We ran DFT (PBEsol) on PdCoOSe (R3m) (-0.75% uniaxial strain along [0001]) and found that its lattice constant a is 3.113 Å, its lattice constant c is 19.62 Å, its density is 7.873 g/cm³, its mean distance to the nearest neighbour is 2.046 Å, its shortest distance from Co to its first shell of neighbours is 2.014 Å and its longest distance from Co to its first shell of neighbours is 2.234 Å.

We ran DFT (PBE) on GeTaCSn (Pmm2) and found that its lattice constant a is 3.330 Å, its lattice constant b is 3.751 Å, its lattice constant c is 6.416 Å, its density is 7.962 g/cm³, its mean distance to the nearest neighbour is 2.255 Å and its shortest distance from Ta to its first shell of neighbours is 2.078 Å.

When LuN (Fm-3m) is calculated with r2SCAN meta-GGA, the lattice constant a is 4.750 Å, the density is 11.71 g/cm³ and the mean distance to the nearest neighbour is 2.375 Å. Experiment gives it a = 4.76 Å (powder) and a density of 11.59 g/cm³ (cubic, theoretical density).

When In4AlP5 (Imm2) (-1.6% biaxial strain in the (100) plane) is calculated with DFT (PBE), the lattice constant a is 4.188 Å, the lattice constant b is 20.39 Å, the lattice constant c is 5.762 Å, the density is 4.326 g/cm³, the mean distance to the nearest neighbour is 2.477 Å and the shortest distance from In to its first shell of neighbours is 2.542 Å.

We ran DFT-LDA on AlLaSi (I4_1md) ((001) plane strained biaxially by -2.4%) and found that its lattice constant a is 4.142 Å, its lattice constant c is 14.75 Å, its density is 5.091 g/cm³, its mean distance to the nearest neighbour is 2.669 Å, its shortest distance from La to its first shell of neighbours is 3.162 Å and its longest distance from La to its first shell of neighbours is 3.242 Å. As measured, unstrained AlLaSi (I41md) has a = 4.306, c = 14.664 Å (single crystal, 150 K, single-crystal X-ray diffraction).

We ran r2SCAN meta-GGA on AlYO3 (R32) and found that its lattice constant a is 5.348 Å, its lattice constant c is 13.76 Å, its density is 4.792 g/cm³, its mean distance to the nearest neighbour is 2.006 Å, its shortest distance from Y to its first shell of neighbours is 2.140 Å and its longest distance from Y to its first shell of neighbours is 2.396 Å. When AlYO3 (perovskite, Pnma) is measured, the density is 5.35 g/cm³ (from unit-cell volume).

We ran PBE+U on Mn2LuBaO6 (Cmmm) and found that its lattice constant a is 7.673 Å, its lattice constant b is 7.967 Å and its lattice constant c is 7.722 Å.

When RuNi3Ge4 (Pm) (+1.2% uniaxial strain along [001]) is calculated with DFT (PBEsol), the lattice constant a is 5.538 Å, the lattice constant b is 3.171 Å, the lattice constant c is 6.176 Å, the density is 8.690 g/cm³, the mean distance to the nearest neighbour is 2.364 Å and the shortest distance from Ni to its first shell of neighbours is 2.330 Å.

When Mn2Ir2SnSi (Pmn21) (+2% biaxial strain in the (001) plane) is calculated with DFT (PBE), the lattice constant a is 4.145 Å, the lattice constant b is 6.280 Å, the lattice constant c is 7.437 Å, the density is 11.00 g/cm³, the mean distance to the nearest neighbour is 2.513 Å and the shortest distance from Sn to its first shell of neighbours is 2.589 Å.

When CuCr2S2Te2 (Cm) (-2.25% biaxial strain in the (100) plane) is calculated with DFT (PBEsol), the lattice constant a is 12.70 Å, the lattice constant b is 7.103 Å, the lattice constant c is 7.202 Å, the density is 6.001 g/cm³, the mean distance to the nearest neighbour is 2.339 Å and the shortest distance from Cu to its first shell of neighbours is 2.162 Å.

When PtSnS2Te2 (P2/m) ((001) plane strained biaxially by +0.75%) is calculated with DFT (PBEsol) (remark: doubtful), the lattice constant a is 5.656 Å.

We ran PBE+D3(BJ) on S (P3221) (at 4.5 GPa) and found that its lattice constant a is 3.843 Å, its lattice constant c is 4.454 Å, its density is 2.804 g/cm³, its mean distance to the nearest neighbour is 2.087 Å, its shortest distance from S to its first shell of neighbours is 2.087 Å and its longest distance from S to its first shell of neighbours is 2.087 Å. In the lab, S (Fddd) at ambient pressure shows a density of 2.06 g/cm³ (specific gravity).